First-principles data

| Compound | Space group | Case | Method | Remark | Volume [Å³ per atom] | measured |
|---|---|---|---|---|---|---|
| cobalt monoarsenide | P6$_{3}$/mmc | - | r2SCAN | - | 13.4 | CoAs (Cmcm): volume 13.43 Å³/atom (diffraction) |
| ordered MoS$_{1.25}$Se$_{0.75}$ | Pm | -2.4% (001) biaxial strain | PBE+D3(BJ) | - | 17.6 | - |
| Ga4TeSeS2 | Fmm2 | - | PBEsol | - | 22.5 | - |
| Na3As-type trilithium phosphide | - | - | PBEsol | - | 14.3 | volume 14.63 Å³/atom (167 K, diffraction) |
| Ba$_{2}$TiSnO$_{6}$ | Amm2 | - | PBEsol | - | 13.6 | - |
| yttrium orthotantalate | P-4m2 | - | CHGNet 0.3.0 (machine-learned potential) | - | 11.7 | YTaO4 (P2/c): volume 12.21 Å³/atom (diffraction) |
| Ag3Cu3Sn2 | Pm | +1% biaxial strain in the (001) plane | PBE | - | 17.2 | - |
| Li$_{2}$AgIn | F-43m | - | PET-OMAD-S (machine-learned potential) | - | 17.0 | volume 17.74 Å³/atom (diffraction) |
| copper(I) arsenide | Pm-3m | - | PET-OMAD-S (machine-learned potential) | - | 12.6 | Cu3As (P-3c1): volume 13.48 Å³/atom (diffraction) |
| MnFe | P-6m2 | - | MEAM (force field) | - | 12.0 | - |
| ordered WGe$_{0.5}$Si$_{0.5}$O$_{4}$ | Cmm2 | - | SevenNet-l3i5 (machine-learned potential) | - | 10.6 | - |
| Ge2SSe | C2/m | - | PBEsol | - | 20.2 | - |
| Na2Zn2O3 | P21/c | - | PBEsol | - | 12.8 | volume 12.91 Å³/atom (diffraction) |
| MgGeZnO$_{3}$ | P3m1 | - | PBEsol | - | 13.1 | - |
| B2 LuAu | - | - | r2SCAN | - | 21.6 | volume 21.35 Å³/atom (diffraction) |
| WMo2ReSe8 | Pmm2 | - | rev-vdW-DF2 | - | 20.4 | - |
| alpha-germanium(II) telluride | - | - | PET-OMat-S (machine-learned potential) | - | 28.3 | GeTe (Fm-3m): volume 26.81 Å³/atom (diffraction) |
| bismuth(I) iodide | P6$_{3}$/mmc | - | LDA | - | 44.8 | BiI (C2/m): volume 39.78 Å³/atom (diffraction) |
| LiCoOSe | R3m | at p = 1.5 GPa | PBE+U | - | 12.6 | - |
| cubic Mn$_{3}$Ga | Fm-3m | +1% (001) biaxial strain | SevenNet-l3i5 (machine-learned potential) | not the ground state | 12.1 | - |
| wurtzite aluminium arsenide | - | - | PBE+D3(BJ) | - | 22.8 | AlAs (F-43m): volume 22.67 Å³/atom (diffraction) |
| PbSiGe2 | R3m | - | SevenNet-l3i5 (machine-learned potential) | - | 27.2 | - |
| MgCuO2 | P4mm | at 8 GPa | rev-vdW-DF2 | - | 10.7 | - |
| ordered Sn$_{0.2}$Si$_{0.8}$C | P3m1 | uniaxial [11-20] strain of +4.5% | GFN1-xTB (tight binding) | - | 12.0 | - |